Simulation summary

Q: What does DFT-r2SCAN give for TaHfBa2O6 (P4/mmm, #123)?
A: The lattice constant a is 5.839 Å, the lattice constant c is 4.130 Å, the density is 8.609 g/cm³, the mean distance to the nearest neighbour is 2.220 Å, the shortest distance from O to its first shell of neighbours is 2.034 Å and the longest distance from O to its first shell of neighbours is 2.095 Å.

Task: estimate the DFT-r2SCAN result for Nb4P5 (I4/m) (-1% biaxial strain in the (001) plane).
Answer: lattice constant a 7.788 Å, lattice constant c 4.994 Å, density 5.772 g/cm³, mean distance to the nearest neighbour 2.473 Å, shortest distance from Nb to its first shell of neighbours 2.467 Å and longest distance from Nb to its first shell of neighbours 2.577 Å

Q: What does DFT-PBEsol give for GdScSi (I4/mmm)?
A: The lattice constant a is 4.167 Å, the lattice constant c is 15.45 Å, the density is 5.701 g/cm³, the mean distance to the nearest neighbour is 2.910 Å, the shortest distance from Gd to its first shell of neighbours is 3.037 Å and the longest distance from Gd to its first shell of neighbours is 3.056 Å.
Measurements on it find a = 4.234, c = 15.443 Å (powder X-ray diffraction).

Q: What does DFT-PBEsol give for Fe2CoCuB4 (Imm2) (-2.4% uniaxial strain along [100])?
A: The lattice constant a is 2.829 Å, the lattice constant b is 3.006 Å, the lattice constant c is 14.66 Å, the density is 7.388 g/cm³, the mean distance to the nearest neighbour is 1.940 Å and the shortest distance from Fe to its first shell of neighbours is 2.002 Å.

Q: What does DFT-PBEsol give for Fe3Mn (Pmma, #51) (+4.5% uniaxial strain parallel to [100])?
A: The lattice constant a is 4.100 Å, the lattice constant b is 3.946 Å, the lattice constant c is 5.437 Å, the density is 8.400 g/cm³, the mean distance to the nearest neighbour is 2.389 Å and the shortest distance from Mn to its first shell of neighbours is 2.377 Å.

Q: What does DFT-r2SCAN give for CrW3O12 (Cm, #8) (at 20 GPa)?
A: The lattice constant a is 10.26 Å, the lattice constant b is 10.30 Å, the lattice constant c is 3.757 Å, the density is 6.654 g/cm³, the mean distance to the nearest neighbour is 1.740 Å and the shortest distance from O to its first shell of neighbours is 1.590 Å.

Q: What does HSE06+D3 give for C8H8O2Te2 (P-1)?
A: The lattice constant a is 4.087 Å, the lattice constant b is 5.922 Å, the lattice constant c is 10.52 Å, the density is 2.619 g/cm³, the mean distance to the nearest neighbour is 1.240 Å and the shortest distance from Te to its first shell of neighbours is 2.065 Å.

Task: estimate the DFT-HSE06 result for SnRb2H5F (I4mm, #107).
Answer: lattice constant a 5.937 Å, lattice constant c 9.194 Å, density 3.214 g/cm³ and mean distance to the nearest neighbour 2.126 Å